DFT results

zincblende zinc sulfide, -0.8% isotropic strain within the (110) plane by DFT (r2SCAN) -> V/N 19.4 A^3/atom; vs measured: unstrained ZnS (F-43m): volume 19.78 Å³/atom (diffraction)
Y2ZnIn in P4/mmm by vdW-DF-cx -> c13 54.18 GPa, c33 85.56 GPa, c44 57.29 GPa, polycrystalline Poisson's ratio ν (Hill average) 0.269, polycrystalline longitudinal sound velocity 4.218 km s⁻¹, polycrystalline shear wave velocity 2.371 km s⁻¹
CaAg2S4 in I41/a by DFT (PBEsol) -> lowest optical phonon frequency at Γ (imaginary shown as negative) 69.10 1/cm
chalcopyrite CuAlS2 in I-42d by hybrid DFT (HSE06) -> calculated Eg (direct) 3.146 eV; vs measured: band gap 3.5 eV (chalcopyrite)